DFT results

| formula | symmetry | case | method | result | experiment |
|---|---|---|---|---|---|
| B2 CoGa | - | - | r²SCAN-L | volume 11.6 Å³ per atom | volume 11.98 Å³/atom (diffraction) |
| Ir2Tl5 | C2/c, #15 | - | PET-OMat-S (machine-learned potential) | volume 24.6 Å³ per atom | - |
| Ca2Hf2ZrO8 | C2/m | - | TASK | computed smallest direct gap 5.453 eV | - |
| UIrSi | Pnma, #62 | +0.5% (001) biaxial strain | PBEsol | lattice constant a 6.645 Å; lattice constant b 4.246 Å; lattice constant c 7.395 Å; density 14.59 g/cm³; mean distance to the nearest neighbour 2.588 Å; shortest distance from U to its first shell of neighbours 2.804 Å | - |